Computed values

Calculations on Zr3Mo3Bi2 (#155) with SevenNet-0 (machine-learned potential) yield a volume per atom of 20.7 Å³ per atom. With PBE, we obtain for SrHfO3 (#74) a volume per atom of 13.9 Å³ per atom. With PBEsol+D3(BJ), we obtain for vacancy-ordered double perovskite Cs2SnCl6 (#225) a volume per atom of 28.3 Å³ per atom. In the lab, Cs2SnCl6 (Fm-3m) shows a volume of 30.78 Å³/atom (diffraction). With PBE, we obtain for Sc2FeSe4 (Fd-3m) a volume per atom of 23.9 Å³ per atom.